{"compound": "IrCo2", "space_group": "P3m1", "method": "GGA-PBE", "lattice parameter along the a axis [Å]": 2.644, "lattice parameter c [Å]": 12.29, "crystallographic density D_x [g/cm3]": 13.84, "avg. NN distance r_NN [Å]": 2.528, "shortest center-to-vertex distance in the Ir coordination polyhedron [Å]": 2.588, "longest Ir–neighbour distance in the first coordination sphere [Å]": 2.644}
{"compound": "HfPtSe4", "space_group": "P2/m", "method": "PBE+D3(BJ)", "lattice parameter along the a axis [Å]": 5.894, "unit-cell edge length b [Å]": 3.741, "lattice parameter c [Å]": 6.100, "crystallographic density D_x [g/cm3]": 8.518, "avg. NN distance r_NN [Å]": 2.574, "lattice parameter β (conventional cell) [degrees]": 92.27}
{"compound": "Rb2PbO3", "space_group": "Cmc2_1", "system": "under biaxial strain of -2% in the (001) plane", "method": "GGA-PBE", "lattice parameter along the a axis [Å]": 10.93, "unit-cell edge length b [Å]": 7.317, "lattice parameter c [Å]": 6.192, "crystallographic density D_x [g/cm3]": 5.714, "avg. NN distance r_NN [Å]": 2.348, "shortest center-to-vertex distance in the O coordination polyhedron [Å]": 2.046, "measured": "Rb2PbO3 (Cmc21): a = 10.838, b = 7.494, c = 6.011 Å (diffraction, on the paper's own axes); unstrained Rb2PbO3 (Pnma): density = 5.69 g/cm³ (directly measured, not X-ray density)"}
{"compound": "NaKNiF4", "space_group": "I4mm", "method": "GGA-PBEsol", "lattice parameter along the a axis [Å]": 3.956, "lattice parameter c [Å]": 12.37, "crystallographic density D_x [g/cm3]": 3.376, "avg. NN distance r_NN [Å]": 2.106, "shortest center-to-vertex distance in the Na coordination polyhedron [Å]": 2.403, "longest Na–neighbour distance in the first coordination sphere [Å]": 2.804}
{"compound": "Mn3IrN", "space_group": "Pm-3m", "method": "GGA-PBEsol", "remark": "doubtful", "lattice parameter along the a axis [Å]": 3.715, "crystallographic density D_x [g/cm3]": 12.01, "avg. NN distance r_NN [Å]": 2.012, "measured": "a = 3.913 Å (cubic antiperovskite)"}
{"compound": "SnSSe", "space_group": "R3m", "system": "-0.8% uniaxial strain along [1-100]", "method": "GGA-PBEsol", "lattice parameter along the a axis [Å]": 7.460, "lattice parameter c [Å]": 18.34, "crystallographic density D_x [g/cm3]": 5.153, "avg. NN distance r_NN [Å]": 2.618, "shortest center-to-vertex distance in the Sn coordination polyhedron [Å]": 2.573, "longest Sn–neighbour distance in the first coordination sphere [Å]": 2.712}
{"compound": "In3GaP2As2", "space_group": "Cm", "method": "GGA-PBE", "lattice parameter along the a axis [Å]": 13.96, "unit-cell edge length b [Å]": 4.205, "lattice parameter c [Å]": 7.323, "crystallographic density D_x [g/cm3]": 4.910, "avg. NN distance r_NN [Å]": 2.522, "lattice parameter β (conventional cell) [degrees]": 99.97}
{"compound": "Li2TaSbO6", "space_group": "R3", "system": "under biaxial strain of -1.2% in the (11-20) plane", "method": "GGA-PBEsol", "lattice parameter along the a axis [Å]": 5.104, "lattice parameter c [Å]": 13.52, "crystallographic density D_x [g/cm3]": 6.676, "avg. NN distance r_NN [Å]": 1.956, "shortest center-to-vertex distance in the O coordination polyhedron [Å]": 1.946, "longest O–neighbour distance in the first coordination sphere [Å]": 2.015}
{"compound": "MnCoPt", "space_group": "I4mm", "method": "GGA-PBEsol", "lattice parameter along the a axis [Å]": 2.922, "lattice parameter c [Å]": 8.851, "crystallographic density D_x [g/cm3]": 13.58, "avg. NN distance r_NN [Å]": 2.467, "shortest center-to-vertex distance in the Pt coordination polyhedron [Å]": 2.595, "longest Pt–neighbour distance in the first coordination sphere [Å]": 2.922}
{"compound": "GeGa2Te4", "space_group": "R-3m", "method": "rev-vdW-DF2", "lattice parameter along the a axis [Å]": 4.094, "lattice parameter c [Å]": 39.12, "crystallographic density D_x [g/cm3]": 6.339, "avg. NN distance r_NN [Å]": 2.815, "shortest center-to-vertex distance in the Ga coordination polyhedron [Å]": 2.743, "longest Ga–neighbour distance in the first coordination sphere [Å]": 3.064}
{"compound": "NaBiHf2O6", "space_group": "P4/mmm", "system": "at 10 GPa", "method": "r²SCAN", "lattice parameter along the a axis [Å]": 3.984, "lattice parameter c [Å]": 8.075, "crystallographic density D_x [g/cm3]": 8.875, "avg. NN distance r_NN [Å]": 2.154, "shortest center-to-vertex distance in the Hf coordination polyhedron [Å]": 1.986, "longest Hf–neighbour distance in the first coordination sphere [Å]": 2.051}
{"compound": "SnPb3Se4", "space_group": "Cmmm", "system": "-0.75% biaxial strain in the (001) plane", "method": "GGA-PBE", "lattice parameter along the a axis [Å]": 8.665, "unit-cell edge length b [Å]": 12.24, "lattice parameter c [Å]": 4.386, "crystallographic density D_x [g/cm3]": 7.541, "avg. NN distance r_NN [Å]": 3.049, "shortest center-to-vertex distance in the Se coordination polyhedron [Å]": 3.025}